Formula & Symmetry & System & Functional & Mean atomic volume [Å³/atom] & measured \\
\hline
silver monofluoride & No. 139 & - & r2SCAN+D3(BJ) & 15.1 & AgF (Fm-3m): volume = 14.89 Å³/atom (diffraction) \\
δ-tungsten mononitride & No. 187 & +1% equibiaxial strain in (0001) & DFT-PBEsol & 10.2 & unstrained WN (P-6m2): volume = 10.23 Å³/atom (diffraction) \\
BaCd & No. 221 & - & RPBE & 41.3 & - \\
CoAg & No. 221 & - & EAM (force field) & 14.2 & - \\
titanium orthosilicate & No. 186 & +1% equibiaxial strain in (0001) & DFT-PBE & 21.2 & - \\
Nb$_{2}$MoN$_{3}$ & No. 187 & uniaxially strained by -1.5% along [1$\bar{1}$00] & MACE-MPA-0 (machine-learned potential) & 10.6 & - \\
YInH$_{6}$O$_{6}$ & No. 174 & - & DFT-PBEsol & 8.4 & - \\
ordered Li$_{3}$OCl$_{0.5}$Br$_{0.5}$ & No. 123 & uniaxially strained by +2.4% along [001] & PBEsol+D3(BJ) & 11.5 & - \\
Fe$_{2}$GaN$_{3}$ & No. 44 & - & DFT-PBEsol & 10.0 & - \\
Zn$_{3}$O$_{4}$ & No. 227 & +2.4% equibiaxial strain in (111) & RPBE & 11.9 & - \\
silicon(IV) oxide & No. 82 & - & PET-OMAD-S (machine-learned potential) & 16.3 & SiO2 (P3221): volume = 12.57 Å³/atom (diffraction) \\
PbGeSe$_{2}$ & No. 187 & - & rVV10 & 34.5 & - \\